* magnesium zinc arsenide (Mg₃Zn₉As₈) (I2₁2₁2₁, no. 24): r2SCAN+rVV10 volume 20.8 Å³/atom
* lead iron ruthenium oxide (Pb₂FeRuO₆) (R3, no. 146): HSE06 volume 12.4 Å³/atom
* cesium tantalum oxide (CsTaO₃) (P2₁/c, no. 14): HSE06 volume 19.3 Å³/atom
* Hf2Ir5InB2 (P4/mbm): r2SCAN volume 14.2 Å³/atom
* TiNb2 (Fmmm): r2SCAN+rVV10 volume 17.6 Å³/atom
* WSeS (P6̄, no. 174): r2SCAN+rVV10 volume 20.2 Å³/atom
* K-Ni-Zn compound K₂NiZn₆ (P321, no. 150): r2SCAN volume 25.9 Å³/atom
* Fe-Ni-Pd compound FeNiPd₂ (P4/mmm, no. 123): r2SCAN volume 13.3 Å³/atom
* Li-Mg-Ga-Al compound Li₄Mg₂GaAl (R3m, no. 160): r2SCAN volume 17.6 Å³/atom
* Zn₂GeCl₃F₃ (Pna2₁, no. 33): HSE06 volume 24.8 Å³/atom
* Co-Cu compound CoCu (P3̄m1, no. 164): r2SCAN volume 11.1 Å³/atom
* thallium aluminum oxide (TlAlO₂) (Ima2, no. 46): r2SCAN+rVV10 volume 14.8 Å³/atom [experimental value: TlAlO2 (R-3m): volume 14.90 Å³/atom (diffraction)]
* nickel scandium nitride (NiSc₄N₃) (P4mm, no. 99): LDA volume 11.9 Å³/atom
* Mg₃B₅C (Cmmm, no. 65): r2SCAN volume 9.1 Å³/atom
* Os₂O₂Br₅ (Cmmm, no. 65): r2SCAN+rVV10 volume 23.9 Å³/atom
* MgPTe₃ (R3̄, no. 148): r2SCAN volume 31.5 Å³/atom
* calcium nickel osmium antimonide (CaNiOs₃Sb₁₂) (R3̄, no. 148): r2SCAN volume 23.8 Å³/atom
* titanium tungsten oxide (TiW₂O₈) (C2/c, no. 15): r2SCANh volume 12.2 Å³/atom
* lead iron osmium oxide (Pb₂FeOsO₆) (Imma, no. 74): HSE06 volume 13.7 Å³/atom
* Hf-Zr-Cu compound HfZrCu (Fmmm, no. 69): r2SCAN volume 18.7 Å³/atom
* sodium calcium lanthanum telluride (Na₆CaLaTe₂) (P4/nmm, no. 129): r2SCAN volume 37.2 Å³/atom
* LiThSb2 (I4/mmm): optB86b-vdW volume 25.4 Å³/atom
* calcite CaCO3 (R-3c): r2SCAN volume 12.3 Å³/atom [experimental value: volume 12.27 Å³/atom (diffraction)]
* CsKNaAlH₂F₄ (I4̄m2, no. 119): r2SCAN+rVV10 volume 14.4 Å³/atom